DFT results

Calculations on ordered AlAs₀.₅Sb₀.₅ (R3m, #160) with HSE06@PBE yield a calculated electronic band gap of 1.1 eV.
With SCAN, we obtain for Nb₈Al₂C₃N₃ (P3̄m1, #164) (+2.25% uniaxial strain along [0001]) a calculated electronic band gap of 0.0 eV.
Calculations on Tl₂TeCl₆ (Fm3̄m, #225) (+1% uniaxial strain along [001]) with PBE0@PBE yield a calculated electronic band gap of 3.7 eV.
Calculations on YNbO₄ (P4̄m2, #115) (at 5 GPa) with HSE06@PBE yield a calculated electronic band gap of 3.8 eV. In experiments on YNbO4 (C2/c), the optical gap is 4.4 eV (at an unstated temperature, from Tauc plots of transmittance, on a single crystal).
With HSE06@PBE, we obtain for zincblende HfC (remark: doubtful: the step to a band edge, which was taken from another method's bands, may not hold here) a calculated electronic band gap of 0.9 eV.
Calculations on LiNbO3 (C2/m) with GGA-PBE yield a calculated electronic band gap of 3.7 eV. Experimentally, LiNbO3 (trigonal, R3c) has a band gap of 4.0 eV.
Calculations on RuO2 (Pa-3) with HSE yield a calculated electronic band gap of 0.0 eV. Measurements on RuO2 (P42/mnm) find a band gap of 0 eV (a metal, no gap).
Calculations on YGaAlN₃ (P2₁, #4) (+1.6% uniaxial strain along [010]) with GGA-PBE yield a calculated electronic band gap of 2.6 eV.
With rSCAN, we obtain for Ta2WMo2 (Fmmm) (+1.5% biaxial strain in the (001) plane) a calculated electronic band gap of 0.0 eV.
Calculations on 3C-SiC (F-43m) (+2.25% biaxial strain in the (110) plane) with HSE06@PBE yield a calculated electronic band gap of 2.1 eV. As measured, unstrained SiC (β, sphalerite, F-43m) has a band gap of 2.3 eV (298 K).
Calculations on ordered Mg₀.₅Zn₀.₅O (P4̄m2, #115) with HSE06@PBE yield a calculated electronic band gap of 3.9 eV. Experiment gives Mg0.5Zn0.5O (alloy) a band gap of 4.5 eV (film).
Calculations on LaYLu₂O₆ (Pm, #6) with HSE06@PBE yield a calculated electronic band gap of 5.4 eV.
With HSE06@PBE, we obtain for SeBr (Aea2) (at 6 GPa) a calculated electronic band gap of 0.9 eV.
With GGA-PBEsol, we obtain for TiIrCo₂Si₄ (Pm, #6) (at 8 GPa) a calculated electronic band gap of 0.0 eV.
With GGA-PBEsol, we obtain for Ga₆PAs₅ (P3m1, #156) (on the lattice of Al6PAs5) a calculated electronic band gap of 0.5 eV.
With PW91, we obtain for Au2CuInSn (P3m1) a calculated electronic band gap of 0.0 eV.
With rev-vdW-DF2, we obtain for GaAlSbBi (Pmm2, #25) a calculated electronic band gap of 0.0 eV.
With r2SCAN+D3(BJ)-ATM, we obtain for fluorite-type SrCl₂ (Fm3̄m, #225) (+1% biaxial strain in the (001) plane) a calculated electronic band gap of 5.9 eV. In the lab, unstrained SrCl2 (Fm-3m) shows a band gap of 7.5 eV.
With HSE06@PBE, we obtain for Sr₂SiCO₆ (R32, #155) (+1% biaxial strain in the (0001) plane) a calculated electronic band gap of 5.1 eV.
Calculations on TiTaSeTe₃ (P3m1, #156) with DFT-LDA yield a calculated electronic band gap of 0.0 eV.
With GGA-PBEsol, we obtain for CoPd (R3̄m, #166) (-0.75% biaxial strain in the (10-10) plane) a calculated electronic band gap of 0.0 eV. As measured, unstrained Pd0.5Co0.5 (alloy) has a band gap of 0 eV (metallic, no gap).
Calculations on h-BN-type MgO with GW (G₀W₀@PBE) yield a calculated electronic band gap of 5.6 eV. When MgO (NaCl type, Fm-3m) is measured, the band gap is 8.0 eV.
With GGA-PBEsol, we obtain for ilmenite-type ZnSnO₃ (+1% biaxial strain in the (0001) plane) a calculated electronic band gap of 1.3 eV. In the lab, unstrained ZnSnO3 (R-3) shows a band gap of 3.7 eV (powder, optical absorption).
Calculations on ordered W₀.₇₅Mo₀.₂₅Se₁.₇₅Te₀.₂₅ (Cm, #8) with PBE0 (remark: doubtful: the k-points may have missed a band edge, or a crossing of bands) yield a calculated electronic band gap of 2.0 eV.
Calculations on NiHgF₃ (Pm3̄m, #221) (spins alternating (001) planes) with GGA-PBEsol yield a calculated electronic band gap of 0.0 eV.
With GGA-PBEsol, we obtain for ordered Ge₀.₅Si₂.₅N₄ (I4̄, #82) (-3% uniaxial strain along [110]) a calculated electronic band gap of 3.5 eV.
With GGA-PBEsol, we obtain for Ta2W3C2N3 (P3m1) (-0.5% biaxial strain in the (0001) plane) a calculated electronic band gap of 0.0 eV.
Calculations on ordered W₀.₂₅Mo₀.₇₅Se₂ (Pmm2, #25) with GLLB-SC yield a calculated electronic band gap of 1.4 eV.
With LAK, we obtain for NbCrN (P4/nmm) (+2.4% biaxial strain in the (001) plane, other dimensions held) a calculated electronic band gap of 0.0 eV.
With GGA-PBEsol, we obtain for ZrNb₂MoN₄ (P3̄m1, #164) (-1% biaxial strain in the (11-20) plane) a calculated electronic band gap of 0.0 eV.
Calculations on wurtzite BAs (P63mc) with GGA-PBE yield a calculated electronic band gap of 1.1 eV. When BAs (zincblende, F-43m) is measured, the band gap is 1.82 eV.
Calculations on Sr₂TiSnO₆ (Fm3̄m, #225) with GGA-PBEsol yield a calculated electronic band gap of 3.0 eV.